Simulation summary

## ZnSnP2 (zinc tin diphosphide) [P-4m2], +1% biaxial strain in the (001) plane
vdW-DF3-opt1 results
theoretical band gap: 0.43 eV
observed: unstrained ZnSnP2 (I-42d): band gap 1.45 eV (298 K)

## La4Se3SF4 [Fmm2]
HSE06 hybrid DFT results
theoretical band gap: 2.26 eV
observed: LaFS0.25Se0.75 (alloy, P4/nmm): band gap 2.28 eV (diffuse reflectance)

## BeSe (beryllium selenide) [P-3m1]
rVV10 results
theoretical band gap: 2.94 eV
observed: BeSe (adamantine, F-43m): band gap 4.3 eV (300 K)

## AlAgSr2 [Fm-3m]
HSE06 hybrid DFT results
theoretical band gap: 0.00 eV

## SiC (carborundum) [P42/mnm], -3% uniaxial strain along [100], other dimensions held
HSE06 hybrid DFT results
theoretical band gap: 3.00 eV
observed: unstrained SiC (phase not stated): band gap 2.3 eV (298 K, one of two polymorphs)

## Cu3TiSc2 [Cmmm]
HSE06 hybrid DFT results
theoretical band gap: 0.00 eV

## VTaN [P-3m1], on the lattice of TaNbN
HSE06 hybrid DFT results
theoretical band gap: 0.00 eV

## TiCrSi3C5 [P3m1], -0.5% biaxial strain in the (0001) plane
r2SCAN meta-GGA results
theoretical band gap: 0.28 eV